First-principles data

When ZnErCsSe3 (Cmcm) is measured, the optical gap is 2.56 eV (for the face normal to the 10.9 Å axis, at an unstated temperature, by optical absorption, on a single crystal). With r²SCANh, we obtain for ZnErCsSe3 (Cmcm, orthorhombic) (based on the r²SCAN-rVV10 crystal structure) (remark: 4f levels left out) a calculated E_g (direct) of 3.24 eV.
In the lab, LiH3Se2O6 (Pc) shows an optical gap of 4.9 eV (single crystal, 298 K, approximate value, optical absorption edge). With G0W0@r²SCAN, we obtain for LiH3Se2O6 (Pc, monoclinic) (single point on the r2SCAN geometry) a calculated band-gap energy of 7.29 eV.
In experiments on NaBr (Fm-3m), the highest zone-centre phonon is 135 cm⁻¹ (film, far-infrared transmission). With vdW-DF-cx, we obtain for rock salt NaBr (Fm-3m, cubic) (remark: without LO-TO splitting) a highest-frequency Γ mode without LO–TO splitting of 140 cm^-1.
In the lab, ZnNa2Ge2S6 (Cc) shows a band gap of 3.25 eV. With an optimally tuned hybrid with spin-orbit coupling, we obtain for ZnNa2Ge2S6 (Cc, monoclinic) (single point on the r2SCAN geometry) a calculated E_g (direct) of 4.37 eV.
In experiments on Ca3Fe2Si3O12 (Ia-3d), a = 12.048 Å (298 K, X-ray powder diffraction). With revPBE+D3, we obtain for Ca3Fe2Si3O12 (Ia-3d) a lattice parameter along the a axis of 12.110 Å.
When VCsO3 (Pbcm) is measured, a = 5.393, b = 12.249, c = 5.786 Å (diffraction, on the paper's own axes). Calculations on VCsO3 (Pbcm, orthorhombic) with revPBE+D3 yield a lattice parameter along the a axis of 5.573 Å, a cell parameter along the b axis of 12.349 Å and a lattice constant c of 5.838 Å.
Calculations on AuIn2 (Fm-3m) with rev-vdW-DF2 yield a rigidity modulus μ of the isotropic aggregate of 18.0 GPa, an E (polycrystalline average) of 48.8 GPa, a ν_iso of 0.360, a C11 of 80.5 GPa, a C12 of 46.9 GPa and a C13 of 46.9 GPa.
With r²SCAN+U, with HSE06's ε∞, we obtain for mullite-type Mn2BiO5 a static ε_r of 25.5.
When MnSi (P213) is measured, the volume is 11.84 Å³/atom (diffraction). Calculations on FeSi-type MnSi with r²SCAN+rVV10 yield a volume of 11.8 Å³ per atom.
With AM05, we obtain for stannite SnCoCu2S4 (remark: the same as without the splitting, since it is a metal in AM05) a highest zone-center phonon frequency with LO-TO splitting of 330 cm^-1.
In the lab, Fe2P (P-62m) shows a bulk modulus of 165 GPa (powder). With r²SCAN+D4, we obtain for hexagonal Fe2P a bulk modulus of 233 GPa.
When CoI2 (P-3m1) is measured, the formation enthalpy is -88.7 kJ/mol (298 K). With MS2, we obtain for α-CoI2 (P-3m1) a heat of formation of -0.21 eV atom⁻¹.
In experiments on Tl2O (R-3m), a = 3.516, c = 37.67 Å (trigonal). With r²SCAN+D4, we obtain for Tl2O (R-3m, rhombohedral) a lattice parameter along the a axis of 3.525 Å and a lattice constant c of 38.741 Å.
As measured, AlNi (Pm-3m) has a bulk modulus of 158 GPa. With r²SCAN+D3, we obtain for CsCl-type AlNi a bulk modulus of 184 GPa.
Experiment gives FeS2 (Pa-3) a formation enthalpy of -178.2 kJ/mol (pyrite, 298 K). With PET-OMat (a learned potential that was trained on PBE), at its own relaxed structure and not DFT's, we obtain for iron pyrite (FeS2) a heat of formation of -0.51 eV atom⁻¹.
With PBE, we obtain for K2Cd(CN)4 (Fd-3m) a rigidity modulus μ of the isotropic aggregate of 3.45 GPa, an E (polycrystalline average) of 9.60 GPa, a ν_iso of 0.391, a C11 of 20.3 GPa, a C12 of 11.9 GPa and a C13 of 11.9 GPa.
Calculations on LaB6 (Pm-3m, cubic) with r²SCAN0 yield a calculated band-gap energy of 0.00 eV.
Calculations on Pd2LaAs2 (I4/mmm, tetragonal) with PBE yield a heat of formation of -0.91 eV atom⁻¹.
With HSE06+D3, we obtain for LuCd4O(BO3)3 (Cm) a lattice parameter along the a axis of 7.869 Å, a cell parameter along the b axis of 15.627 Å, a lattice constant c of 3.427 Å and a lattice angle β of 99.70 deg.
As measured, Rh2Lu (Fd-3m) has a volume of 17.04 Å³/atom (diffraction). With optB88-vdW, we obtain for C15 Rh2Lu a volume of 17.3 Å³ per atom.
Measurements on TiF3 (R-3c) find a volume of 14.53 Å³/atom (diffraction). Calculations on rhombohedral TiF3 with BLYP yield a volume of 15.7 Å³ per atom.
When TlS (α-NaFeO2 type, R-3m) is measured, the optical gap is 1.0 eV (normal conditions, approximate, optical absorption). With G0W0@PBE, we obtain for tetragonal TlS (I4/mcm) (on the r2SCAN+rVV10 structure) a calculated E_g (direct) of 1.61 eV.
Experiment gives FeCaSi2O6 (C2/c) a bulk modulus of 117 GPa (monoclinic clinopyroxene, single crystal, 300 K, single-crystal XRD in diamond anvil cell). Calculations on FeCaSi2O6 hedenbergite with AM05 yield a bulk modulus of 110 GPa.
With B3LYP, we obtain for SrBi2O6 (P-31m) (on the r2SCAN structure) a calculated E_g (direct) of 3.17 eV.
With r²SCAN+D3, we obtain for MgTe2O5 (Pbcn) a high-frequency relative permittivity of 4.21.
Measurements on AuTi3 (Pm-3n) find a volume of 16.54 Å³/atom (diffraction). With revPBE, we obtain for beta-AuTi3 (Pm-3n, cubic) a volume of 17.0 Å³ per atom.
Calculations on BaTe4O9 (C2/c, monoclinic) with RPBE (remark: of the electrons alone, at long wavelengths) yield a refraction index of 1.99 and a double refraction of 0.260.
Calculations on beta-CdTeO3 (Pnma) (on the r2SCAN structure) with PBE0 yield a calculated E_g (direct) of 4.65 eV.
In experiments on Cu2GeS3 (Cc), a = 6.44, b = 11.32, c = 6.43 Å (on the paper's own axes). With PBE0, we obtain for monoclinic Cu2GeS3 (Cc) a lattice parameter along the a axis of 6.456 Å, a cell parameter along the b axis of 11.320 Å, a lattice constant c of 6.442 Å and a lattice angle β of 108.49 deg.
As measured, PtFe (P4/mmm) has a net moment of 1.7 μB/atom. With PBE, we obtain for L10 PtFe (P4/mmm, tetragonal) a net magnetic moment μ of 1.65 Bohr magnetons per atom.
When CsCl (Pm-3m) is measured, the band gap is 8.2 eV. Calculations on alpha-CsCl (Pm-3m, cubic) with rVV10 yield a calculated band-gap energy of 5.07 eV.
Experimentally, KBH4 (Fm-3m) has a formation enthalpy of -54.7 kcal/mol (298 K, solution calorimetry). With vdW-DF3-opt2, we obtain for beta-KBH4 a heat of formation of -0.43 eV atom⁻¹.